DFT-PBE run on LaBi2TiO6 (P3m1) finished: calculated band gap = 0.00 eV
DFT-PBE run on CuLiI2 (P4/mmm) finished: V/N = 25.0 Å³ per atom
DFT-PBEsol run on AlY2ScN4 (P-42m) (remark: doubtful) finished: average high-frequency dielectric constant = 6.698, mean long-wavelength refractive index = 2.588
PBE+D3(BJ) run on WTiS3Se (P3m1) finished: V/N = 18.4 Å³ per atom
DFT-PBEsol run on PbZnMn6C2 (P4/mmm), using the Mn6ZnGaC2 cell parameters finished: magnetization M = 0.82 μB/atom
MACE-MPA-0 (machine-learned potential) run on ε-FeSi (P213) finished: formation energy = -0.51 eV/atom; vs expt.: formation enthalpy -19.2 kcal/mol (298 K, listed as formation energy)
PET-MAD-S 1.6 (machine-learned potential) run on rhombohedral NbKO3 (R3m) finished: lowest optical phonon frequency at Γ (imaginary shown as negative) = 186.9 cm-1
MS2 run on ZrWSi (Ima2) finished: density of states N(E) averaged over approximately EF ± 0.2 eV = 0.518 states/eV per atom
DFT-PBE run on RuCo2NiSi8 (P2/m) (remark: doubtful: it includes the strain energy of another functional's geometry) finished: formation energy = -0.35 eV/atom
DFT-PBE run on Hf5Ni9As7 (Amm2) finished: magnetization M = 0.00 μB/atom
LAK run on SiGe (I-4m2) finished: V/N = 17.1 Å³ per atom
DFT-r2SCAN run on Rb2FBr (P4/mbm), -0.5% uniaxial deformation along [100] finished: CBM effective mass = 0.42 m_e
DFT-r2SCAN run on Co3Ni2Cu3Al8 (Pmm2) finished: density of states N(E) averaged over approximately EF ± 0.4 eV = 0.310 states/eV per atom, spin polarization P close to the Fermi level = 6.32 %, largest local spin magnetic moment μ_spin = 0.732 Bohr magnetons
PET-MAD-S 1.6+D3(BJ) (machine-learned potential) run on SnSSe (P-3m1), +0.5% biaxial strain parallel to (0001) (remark: without LO-TO splitting) finished: ω_max(Γ) = 335 cm-1
DFT-PBEsol run on Co6AsP (C2) finished: density of states N(E) averaged over approximately EF ± 0.4 eV = 1.117 states/eV per atom, spin polarization P close to the Fermi level = -49.68 %, largest local spin magnetic moment μ_spin = 1.343 Bohr magnetons
r²SCAN+D3(BJ) run on MoWNbS6 (Cm), +1.5% biaxial strain parallel to (010) finished: density of states N(E) averaged over approximately EF ± 0.2 eV = 0.299 states/eV per atom, energy difference ΔE with respect to the unstrained lattice = 3.129 meV per atom, ⟨σ∥⟩ (tension positive) = 2.005 GPa
PBE+D3(BJ) run on Ga3In5Te3Se5 (Cm), -3% uniaxial deformation along [010] finished: largest Te–ligand distance in the first coordination shell = 2.813 Å, average transverse strain = 0.736 %
LAK run on Pt2VZrSi2 (Pmn21), non-spin-polarized finished: density of states N(E) averaged over approximately EF ± 0.4 eV = 0.541 states/eV per atom
SevenNet-0 (machine-learned potential) run on BaPbTi2O6 (I4mm), +2% biaxial strain in the (110) plane finished: V/N = 14.8 Å³ per atom
DFT (LDA) run on InAl2N3 (P-3m1) finished: calculated min. direct gap = 2.243 eV
MACE-MPA-0 (machine-learned potential) run on AlAuSc2Ge2 (Pmm2) finished: formation energy = -0.56 eV/atom
r²SCAN+D3(BJ) run on t-Se, -0.5% biaxial strain parallel to (0001) (remark: doubtful) finished: lattice parameter along the a axis = 4.295 Å; vs expt.: unstrained Se (metallic, hexagonal A8, P3121): a = 4.364, c = 4.959 Å (298 K)
AM05 run on RhRu5NbTa (Pmm2) finished: density of states N(E) averaged over approximately EF ± 0.2 eV = 1.040 states/eV per atom
DFT (LDA) run on TeSe (Imma) (remark: doubtful: it includes the strain energy of another functional's geometry) finished: relative energy E_rel (reference: P4/mmm ordering) = 12.20 meV per atom
MACE-MPA-0 (machine-learned potential) run on MgIn2HfO6 (P-3m1) finished: lowest optical phonon frequency at Γ (imaginary shown as negative) = 80.31 cm-1
DFT-PBEsol run on Pb2SeTe (P4/mmm) finished: lowest optical phonon frequency at Γ (imaginary shown as negative) = -32.37 cm-1
SevenNet-0+D3(BJ) (machine-learned potential) run on Zn3Cd2Mg2Te7 (R3m) finished: bulk modulus B0 = 43 GPa
DFT-PBEsol run on ZnAg2Ni (P4/mmm) finished: second-order elastic constant C13 = 119.1 GPa, second-order elastic constant C33 = 175.8 GPa, second-order elastic constant C44 = 78.00 GPa, polycrystalline Poisson's ratio ν (Hill average) = 0.331, vL (polycrystal) = 4.625 km/s, isotropic aggregate VS = 2.325 km/s
SevenNet-l3i5 (machine-learned potential) run on MoWO6, atomically thin sheet, strained -3% along both in-plane axes finished: energy difference ΔE with respect to the unstrained lattice = 27.63 meV per atom, average in-plane stress (tensile positive) = -8.219 N/m
DFT-PBE run on NiMo2TiGe8 (Pm), -1% biaxial strain parallel to (010) finished: largest Ti–ligand distance in the first coordination shell = 2.740 Å, (010) out-of-plane strain = 0.744 %
DFT (LDA) run on GeSc2SeTe3 (Imm2), -1.5% uniaxial deformation along [010] finished: lattice parameter along the a axis = 5.651 Å, b-axis lattice constant = 5.649 Å, unit cell dimension c = 11.13 Å, mass density = 5.832 g/cm³, mean distance to the closest neighbouring atom = 2.719 Å, distance from germanium to the closest atom in its first coordination shell = 2.553 Å
GW (G₀W₀@PBE) run on cubic BaZrO3 (Pm-3m) finished: calculated min. direct gap = 4.758 eV; vs expt.: smallest direct gap 4.89 eV (cubic perovskite, UV-visible transmittance)